Experimentally, GeO2 (P42/mnm) has an electronic permittivity of 4.1 (in the basal plane). Calculations on alpha-quartz GeO₂ with PBEsol yield a lowest Γ-point phonon frequency excluding acoustic modes (imaginary reported as negative) of 120.3 1/cm and a mean clamped-ion dielectric constant of 3.176. Calculations on NV (P6₃/mmc) (biaxially strained by +1% in the (0001) plane) with r2SCAN yield a lowest Γ-point phonon frequency excluding acoustic modes (imaginary reported as negative) of 238.5 1/cm. With EAM (force field), we obtain for CoFe₃Ni₂ (P3m1) a lowest Γ-point phonon frequency excluding acoustic modes (imaginary reported as negative) of 52.41 1/cm. Calculations on Si2GeN4 (P21/m) (+2% uniaxial strain along [010], other dimensions held) with PBEsol yield a lowest Γ-point phonon frequency excluding acoustic modes (imaginary reported as negative) of 133.5 1/cm. With Stillinger-Weber (force field), we obtain for Cd₂STe (P3m1) (biaxially strained by -0.75% in the (0001) plane) a lowest Γ-point phonon frequency excluding acoustic modes (imaginary reported as negative) of 72.21 1/cm. With PBE, we obtain for wurtzite AlSb (+2% equibiaxial strain in (101̄0), other strain components zero) a lowest Γ-point phonon frequency excluding acoustic modes (imaginary reported as negative) of 50.67 1/cm. Calculations on a 2D form of SSeW (isotropic in-plane strain of +1%) with Stillinger-Weber (force field) yield a lowest Γ-point phonon frequency excluding acoustic modes (imaginary reported as negative) of 201.0 1/cm. With PET-OMat-S (machine-learned potential), we obtain for BHf₄NS₂ (P3̄m1) a lowest Γ-point phonon frequency excluding acoustic modes (imaginary reported as negative) of 70.49 1/cm. With PBE, we obtain for Ba₂O₉SrTi₃ (P3m1) a lowest Γ-point phonon frequency excluding acoustic modes (imaginary reported as negative) of 91.92 1/cm. With PBE, we obtain for B20 FeSi (at a pressure of 8 GPa) a lowest Γ-point phonon frequency excluding acoustic modes (imaginary reported as negative) of 215.7 1/cm. With PBEsol, we obtain for MgO₂Zn (P3m1) a lowest Γ-point phonon frequency excluding acoustic modes (imaginary reported as negative) of 130.8 1/cm and a mean clamped-ion dielectric constant of 3.806. With r2SCAN, we obtain for HfZr (P-6m2) a lowest Γ-point phonon frequency excluding acoustic modes (imaginary reported as negative) of 93.35 1/cm. Calculations on a 2D form of Ga₂SeTe with revPBE yield a lowest Γ-point phonon frequency excluding acoustic modes (imaginary reported as negative) of 43.97 1/cm. With PBE, we obtain for GaN₂Y (P4̄m2) (at the lattice parameters of InGaN₂) a lowest Γ-point phonon frequency excluding acoustic modes (imaginary reported as negative) of 155.4 1/cm. Calculations on Mo₂VZr (P2/m) with r2SCAN yield a lowest Γ-point phonon frequency excluding acoustic modes (imaginary reported as negative) of 135.1 1/cm. With PET-OMat-S (machine-learned potential), we obtain for Ge₂IrNi (Pmn2₁) a lowest Γ-point phonon frequency excluding acoustic modes (imaginary reported as negative) of 70.41 1/cm. In experiments on BaO3Zr (Pm-3m), the electronic permittivity is 4. Calculations on cubic perovskite BaO₃Zr with PBE yield a lowest Γ-point phonon frequency excluding acoustic modes (imaginary reported as negative) of 86.59 1/cm, a mean clamped-ion dielectric constant of 4.869, a polarization-averaged long-wavelength refractive index of 2.207 and an optical birefringence (extraordinary minus ordinary) of 0.000. With PBEsol, we obtain for NbRu (P4/mmm) a lowest Γ-point phonon frequency excluding acoustic modes (imaginary reported as negative) of 133.4 1/cm. As measured, CaClF (P4/nmm) has a refractive index of 1.635 (rorisite, at 589 nm, along c). With PBEsol, we obtain for matlockite-type CaClF a lowest Γ-point phonon frequency excluding acoustic modes (imaginary reported as negative) of 140.6 1/cm, a mean clamped-ion dielectric constant of 3.150, a polarization-averaged long-wavelength refractive index of 1.775 and an optical birefringence (extraordinary minus ordinary) of -0.032. Calculations on BiS₃Sb (R3m) with PBE+D3(BJ) yield a lowest Γ-point phonon frequency excluding acoustic modes (imaginary reported as negative) of 49.07 1/cm. Calculations on LaScO3 (C2/m) with MACE-MPA-0 (machine-learned potential) yield a lowest Γ-point phonon frequency excluding acoustic modes (imaginary reported as negative) of 101.6 1/cm. With r2SCAN+D4, we obtain for CdHg₃Te₄ (P4̄m2) a lowest Γ-point phonon frequency excluding acoustic modes (imaginary reported as negative) of 15.36 1/cm. With EAM (force field), we obtain for FeNi₆Pt (Cmcm) a lowest Γ-point phonon frequency excluding acoustic modes (imaginary reported as negative) of 80.64 1/cm. Calculations on Ag₂Br₄Pd (P4/mmm) with PBEsol yield a lowest Γ-point phonon frequency excluding acoustic modes (imaginary reported as negative) of -83.34 1/cm.